DFT results

According to PBEsol, Ga4Sb3P (space group No. 215) has a VRH Poisson's ratio of 0.253, a hardness (Vickers, empirical estimate) of 5.153 GPa, a polycrystalline P-wave velocity of 4.392 km/s, a transverse sound velocity vt of the polycrystalline aggregate of 2.527 km/s and a Debye temperature from elastic constants of 281.2 K. At the PBE level, rock-salt cesium hydride shows a VRH Poisson's ratio of 0.184, a polycrystalline P-wave velocity of 2.401 km/s, a transverse sound velocity vt of the polycrystalline aggregate of 1.495 km/s and a Debye temperature from elastic constants of 152.4 K. According to LDA, rock-salt PbTe (space group Fm-3m) has a VRH Poisson's ratio of 0.236, a polycrystalline P-wave velocity of 3.232 km/s, a transverse sound velocity vt of the polycrystalline aggregate of 1.900 km/s and a Debye temperature from elastic constants of 197.3 K. In experiments on it, the Poisson's ratio is 0.28 (300 K, from measured sound speeds, ultrasonic pulse-echo), the longitudinal speed of sound is 2900 m/s (NaCl type), the transverse speed of sound is 1610 m/s, or 1.61 km/s (rock-salt, ultrasonic) and the Debye temperature is 176.7 K (rock salt, 0 K, from elastic constants, ultrasonic wave velocity). At the r2SCAN level, rock-salt magnesium sulfide (space group No. 225) shows a VRH Poisson's ratio of 0.210, a polycrystalline P-wave velocity of 7.709 km/s, a transverse sound velocity vt of the polycrystalline aggregate of 4.671 km/s and a Debye temperature from elastic constants of 591.9 K. At the PBE level, HgRbCl3 (space group No. 221) shows a VRH Poisson's ratio of 0.352, a polycrystalline P-wave velocity of 3.126 km/s, a transverse sound velocity vt of the polycrystalline aggregate of 1.495 km/s and a Debye temperature from elastic constants of 159.6 K. According to PBE, Na3LiI4 (space group P-43m) has a VRH Poisson's ratio of 0.403, a polycrystalline P-wave velocity of 2.275 km/s, a transverse sound velocity vt of the polycrystalline aggregate of 0.917 km/s and a Debye temperature from elastic constants of 88.57 K. According to PBEsol, Sr (strontium) (space group No. 225) has a VRH Poisson's ratio of 0.289. In experiments on it, the Poisson's ratio is 0.28 (fcc, polycrystal, derived from measured elastic moduli). At the PBEsol level, galena (PbS) (space group Fm-3m) shows a VRH Poisson's ratio of 0.268, a polycrystalline P-wave velocity of 3.685 km/s, a transverse sound velocity vt of the polycrystalline aggregate of 2.076 km/s and a Debye temperature from elastic constants of 232.8 K. In experiments on it, the Poisson's ratio is 0.267 (treated as isotropic solid), the longitudinal speed of sound is 4080 m/s (cubic, 298 K), the transverse speed of sound is 1900 m/s (300 K, ultrasonic pulse-echo) and the Debye temperature is 225 K (NaCl type, calorimetric). According to r2SCAN, antiperovskite Sc3BIn has a VRH Poisson's ratio of 0.207, a polycrystalline P-wave velocity of 6.231 km/s, a transverse sound velocity vt of the polycrystalline aggregate of 3.788 km/s and a Debye temperature from elastic constants of 454.6 K. According to LAK, cubic zirconia (space group No. 225) has a VRH Poisson's ratio of 0.306, a polycrystalline P-wave velocity of 8.056 km/s, a transverse sound velocity vt of the polycrystalline aggregate of 4.259 km/s and a Debye temperature from elastic constants of 631.7 K. When ZrO2 (Fm-3m) is measured, the Poisson's ratio is 0.31 (cubic, 298 K). When ZrO2 (phase not stated) is measured, the longitudinal speed of sound is 7020 m/s (ceramic, sample density 5.70 g/cm3) and the transverse speed of sound is 3660 m/s (ceramic, sample density 5.70 g/cm3). At the PBEsol level, L12 trinickel silicide shows a VRH Poisson's ratio of 0.294, a polycrystalline P-wave velocity of 7.058 km/s, a transverse sound velocity vt of the polycrystalline aggregate of 3.814 km/s and a Debye temperature from elastic constants of 581.4 K. According to PBE, AgVO3 (silver metavanadate) (space group No. 227) has a VRH Poisson's ratio of 0.398, a polycrystalline P-wave velocity of 5.759 km/s, a transverse sound velocity vt of the polycrystalline aggregate of 2.370 km/s and a Debye temperature from elastic constants of 345.2 K.